{"compound": "CdIn₂SiO₆", "space_group": "I4/m", "method": "MACE-MPA-0 (machine-learned potential)", "formation energy per atom [eV per atom]": -1.63}
{"compound": "Bi₂Ni₄O₉", "space_group": "P2₁", "method": "PBE+U", "formation energy per atom [eV per atom]": -1.12}
{"compound": "Ge₃Sn₃N₈", "space_group": "P6̄", "method": "GGA-PBEsol", "remark": "doubtful: it includes the strain energy of another functional's geometry", "formation energy per atom [eV per atom]": 0.02}
{"compound": "Cr₂O₃S₃", "space_group": "Cmm2", "method": "PBE+D3(BJ)", "formation energy per atom [eV per atom]": -0.80}
{"compound": "Co₄NiGe", "space_group": "P6̄m2", "method": "GGA-PBEsol", "formation energy per atom [eV per atom]": 0.01}
{"compound": "H₂TaNbO₆", "space_group": "R3", "method": "revPBE", "remark": "doubtful: it includes the strain energy of another functional's geometry", "formation energy per atom [eV per atom]": -1.90}
{"compound": "Ga₄AlBSb₆", "space_group": "Cm", "method": "WC", "remark": "doubtful: it includes the strain energy of another functional's geometry", "formation energy per atom [eV per atom]": 0.03}
{"compound": "Au4Ga4SSe7", "space_group": "P3m1", "method": "MACE-MPA-0 (machine-learned potential)", "remark": "doubtful: it includes the strain energy of another functional's geometry", "formation energy per atom [eV per atom]": -0.12}
{"compound": "BaSrOSe", "space_group": "P4/mmm", "method": "GGA-PBE", "formation energy per atom [eV per atom]": -2.05}
{"compound": "TaInS2", "space_group": "P-6m2", "method": "PET-OMAD-S (machine-learned potential)", "formation energy per atom [eV per atom]": -0.95}
{"compound": "orthorhombic PtSi", "space_group": "Pnma", "experiment": "formation enthalpy = -0.62 eV/atom (298.15 K)", "method": "PET-OMat-S (machine-learned potential)", "formation energy per atom [eV per atom]": -0.67}
{"compound": "In2Ga3Al3N8", "space_group": "Pm", "method": "PET-OMat-S (machine-learned potential)", "formation energy per atom [eV per atom]": -0.66}
{"compound": "GeSi₃C₃Sn", "space_group": "P3m1", "method": "PET-OMAD-S (machine-learned potential)", "formation energy per atom [eV per atom]": 0.34}
{"compound": "SnGeSi₂O₈", "space_group": "Immm", "method": "GGA-PBEsol", "remark": "doubtful: it includes the strain energy of another functional's geometry", "formation energy per atom [eV per atom]": -2.15}
{"compound": "Sr3MgNb2O9", "space_group": "P-3m1", "method": "LDA", "remark": "doubtful: it includes the strain energy of another functional's geometry", "formation energy per atom [eV per atom]": -3.42}
{"compound": "InGaSb₂", "space_group": "P3m1", "method": "PET-OMAD-S+D3(BJ) (machine-learned potential)", "formation energy per atom [eV per atom]": 0.00}
{"compound": "CdSn₂ZnO₄", "space_group": "P4mm", "method": "r2SCAN+D3(BJ)", "formation energy per atom [eV per atom]": -1.28}
{"compound": "MnPtNiGa", "space_group": "F4̄3m", "method": "MACE-MPA-0 (machine-learned potential)", "formation energy per atom [eV per atom]": -0.41}
{"compound": "HgTe2I", "space_group": "Pmma", "method": "WC", "formation energy per atom [eV per atom]": -0.20}
{"compound": "Cs₂RbBr₃", "space_group": "I4/mmm", "method": "r2SCAN+D4+SOC", "remark": "doubtful: it includes the strain energy of another functional's geometry", "formation energy per atom [eV per atom]": -2.12}
{"compound": "FeSi", "space_group": "Pm3̄m", "experiment": "FeSi (P213): formation enthalpy = -80.3 kJ/mol (298 K)", "method": "r²SCAN", "formation energy per atom [eV per atom]": -0.28}
{"compound": "InGaNSb", "space_group": "R3m", "method": "GGA-PBEsol", "formation energy per atom [eV per atom]": 0.10}
{"compound": "Ge₃Si₃N₈", "space_group": "Pm", "method": "GGA-PBE", "remark": "doubtful: it includes the strain energy of another functional's geometry", "formation energy per atom [eV per atom]": -0.56}
{"compound": "Pt3LiPd", "space_group": "P2/m", "method": "PET-OMat-S (machine-learned potential)", "formation energy per atom [eV per atom]": -0.33}